First-principles data

Within SCAN, rhombohedral Mg<sub>4</sub>PtPd<sub>2</sub>Ag (R-3m) (remark: doubtful: it includes the strain energy of another functional's geometry) is found to have an enthalpy of formation of -0.7 eV per atom.

tetragonal BaMg<sub>2</sub>Au<sub>2</sub> (I4/mmm) was studied in vdW-DF-C09, where its N(E) within ~0.2 eV of E<sub>F</sub> equals 0.468 states/eV per atom.

Within CHGNet 0.3.0 (machine-learned potential), cubic Ba<sub>2</sub>UNiO<sub>6</sub> (Fm-3m) is found to have a polycrystalline shear modulus in the Voigt-Reuss-Hill approximation of 42.35 GPa, an E<sub>Hill</sub> of 112.9 GPa, a c<sub>11</sub> of 172.2 GPa, a c<sub>12</sub> of 82.82 GPa, a c<sub>44</sub> of 40.86 GPa and a polycrystalline Poisson's ratio ν (Hill average) of 0.333.

LiHg2InSe2S2 (P-4) (+2% biaxial strain in the (001) plane) was studied in hybrid DFT (HSE06), where its calculated electronic band gap equals 1.5 eV.

Experimentally, unstrained SnS (Pnma) has a volume of 24.19 Å³/atom (diffraction). monoclinic SnS (tin(II) sulfide) (P2<sub>1</sub>/m) ((010) in-plane biaxial strain of +1.5%) was studied in DFT-PBEsol, where its mean atomic volume equals 23 Å3/atom.

tetragonal In<sub>4</sub>GaAs<sub>5</sub> (I-4) was studied in DFT (r2SCAN) (remark: doubtful: the gap is so narrow that the bands may be inverted), where its harmonic average of the effective mass of holes over crystal directions equals 0.042 m_0.

monoclinic Ba<sub>2</sub>AlGeP (P2<sub>1</sub>/m) was studied in DFT-PBEsol, where its enthalpy of formation equals -0.7 eV per atom.

Within DFT-PBEsol, FeCo5Li2 (I4/mmm) (-0.8% uniaxial strain along [100]) is found to have a total magnetic moment per atom of 1.2 Bohr magnetons per atom.

Within DFT (r2SCAN), tetragonal Ba<sub>2</sub>HfTaO<sub>6</sub> (P4/mmm) ((110) in-plane biaxial strain of -2%) is found to have a relative change in the (110) interplanar spacing of 1.329 %.

orthorhombic CsKMoOF<sub>5</sub> (Imm2) ((010) in-plane biaxial strain of +2%) was studied in hybrid DFT (HSE06), where its mean atomic volume equals 21 Å3/atom.

When Ta2PdS6 (C2/m) is measured, a = 11.787, b = 3.272, c = 9.971 Å (diffraction, on the paper's own axes). Within r2SCAN+D3(BJ), Ta2PdS6 (C2/m) (+1.5% biaxial strain in the (001) plane) is found to have a cell length a of 12.01 Å, a unit-cell parameter b of 3.326 Å, a c lattice constant of 9.971 Å, a crystal density of 6.132 g/cc, an average nearest-neighbor distance ⟨d<sub>NN</sub>⟩ of 2.403 Å and a shortest bond length from Ta to its first coordination sphere of 2.488 Å.

Within GLLB-SC, monoclinic Mg<sub>3</sub>Ga<sub>2</sub>P<sub>4</sub> (C2/c) (at p = 6 GPa) is found to have a harmonic average of the effective mass of holes over crystal directions of 0.462 m_0.